Calculated properties

We ran r²SCAN+SOC on Nb5Cd [Cmmm] and found that its density of states within about 0.2 eV of the Fermi level is 0.900 states/eV per atom. When UPSe [P4/nmm] is calculated with TASK, the density of states within about 0.2 eV of the Fermi level is 1.002 states/eV per atom, the spin polarisation near the Fermi level is 87.01 % and the largest spin moment on one atom is 2.353 μB. Experiment gives UPSe (P4/nmm) an ordered moment of 1.35 μB (for U, 4 K, neutron powder diffraction). We ran r²SCAN on Ti5Mo [P-3m1] (on the lattice of V5Mo) and found that its density of states within about 0.2 eV of the Fermi level is 1.464 states/eV per atom, its elastic constant C11 is 199.0 GPa, its elastic constant C12 is 299.8 GPa, its elastic constant C13 is 221.5 GPa, its elastic constant C33 is 289.4 GPa and its elastic constant C44 is 24.34 GPa. We ran HSE on Ba2Cu4Sn3Bi [P-4m2] (remark: doubtful) and found that its density of states within about 0.2 eV of the Fermi level is 0.449 states/eV per atom. When Zr4CrN5 [R-3m] (+1.2% axial strain in the [0001] direction) is calculated with GGA-PBEsol (remark: doubtful), the density of states within about 0.2 eV of the Fermi level is 0.306 states/eV per atom, the largest spin moment on one atom is 2.074 μB and the energy relative to the unstrained cell is 1.482 meV/atom. When Ba2Pt2Pd2P3 [I-4m2] (on the lattice of Ca2Pt2Pd2P3) is calculated with AM05, the density of states within about 0.2 eV of the Fermi level is 0.497 states/eV per atom. We ran OFR2 on VAu3 [Pm-3m] (on the lattice of VRh3) and found that its density of states within about 0.2 eV of the Fermi level is 0.759 states/eV per atom, its mean Fermi velocity is 2.783 10⁵ m/s, its spin polarisation near the Fermi level is 27.01 % and its largest spin moment on one atom is 2.503 μB. When LaNd2SnO [P4/mmm] (+2% (001) biaxial strain) is calculated with HSE (remark: doubtful: the run may have ended in a false, metastable or unconverged electronic or spin state), the density of states within about 0.2 eV of the Fermi level is 0.826 states/eV per atom, the spin polarisation near the Fermi level is 47.56 %, the largest spin moment on one atom is 3.185 μB and the energy relative to the unstrained cell is 54.98 meV/atom. We ran DFT-LDA on RhCo3 [P-6m2] (+1% uniaxial strain along [0001]) and found that its density of states within about 0.2 eV of the Fermi level is 1.291 states/eV per atom, its mean Fermi velocity is 2.633 10⁵ m/s, its spin polarisation near the Fermi level is -7.10 % and its largest spin moment on one atom is 1.654 μB. We ran GGA-PBEsol on Fe2Co3Cu3 [P-4m2] (+2% axial strain in the [110] direction) and found that its density of states within about 0.2 eV of the Fermi level is 0.698 states/eV per atom, its spin polarisation near the Fermi level is -52.40 %, its largest spin moment on one atom is 2.657 μB, its energy relative to the unstrained cell is 2.653 meV/atom and its uniaxial stress, positive in tension is 3.760 GPa. When PdCu2Sn4 [R-3m] is calculated with r²SCAN, the density of states within about 0.2 eV of the Fermi level is 0.361 states/eV per atom. When Sc3VRu4 [R-3m] (+0.75% biaxial strain in the (0001) plane) is calculated with r²SCAN, the density of states within about 0.2 eV of the Fermi level is 0.534 states/eV per atom, the energy relative to the unstrained cell is 1.340 meV/atom and the mean in-plane stress, positive in tension is 1.952 GPa.